Simulation summary

According to HSE06, Mg3SbBr3 (space group #221) has a calculated direct band gap of 1.82 eV.
According to r²SCAN, CaFeO5P (space group #15) has a V/N of 11.4 Å3/atom.
According to r²SCAN, indium triphosphide (space group #166) has a V/N of 20.4 Å3/atom. Measurements on it find a volume of 19.79 Å³/atom (diffraction).
At the r2SCAN+U level, iron orthotitanate (space group #74) shows a V/N of 11.2 Å3/atom. Measurements on Fe2TiO4 (Fd-3m) find a volume of 11.14 Å³/atom (diffraction).
According to HSE06, orthorhombic zinc silicon nitride has a calculated E_gap of 4.91 eV.
According to r2SCAN+rVV10, PbBaRa (space group #62) has a K0 of 21 GPa.
At the r²SCAN level, Co4LaNaP4 (space group #123) (remark: the magnetic order is undecided) shows a total magnetic moment per atom of 0.24 Bohr magnetons per atom.
According to r2SCAN+rVV10, BiNaO2 (space group #15) has a calculated E_gap of 1.40 eV.
At the r²SCAN level, Sr2MnWO6 (space group P21/c) shows a formation energy from the elements of -2.79 eV/atom.
At the r2SCANh level, TmCuS2 (space group Pnma) (remark: 4f levels left out) shows a calculated E_gap of 2.64 eV.
At the r²SCAN level, Cd2AgPd (space group #123) shows a total magnetic moment per atom of 0.00 Bohr magnetons per atom.
At the vdW-DF-cx level, cesium germanium tribromide (space group #160) shows a density of 2.28 g/cc and an energy relative to competing phases of 167 meV atom⁻¹.
According to r²SCAN, BeK6Si8 (space group #205) has a calculated E_gap of 2.01 eV.
At the r²SCAN level, Zn4Lu3 (space group #139) shows a modulus of elasticity in shear of 43 GPa and a Young's modulus of 107 GPa.
According to r²SCAN, LiSmO2 (space group P21/c) (remark: 4f moments left out) has a total magnetic moment per atom of 0.00 Bohr magnetons per atom.
According to r²SCAN, Nb3SrO6 (space group #182) (without spin polarization) has a density of 5.44 g/cc, an energy of cohesion of 6.68 eV/atom and a density of states at the Fermi level of 0.212 per eV per atom.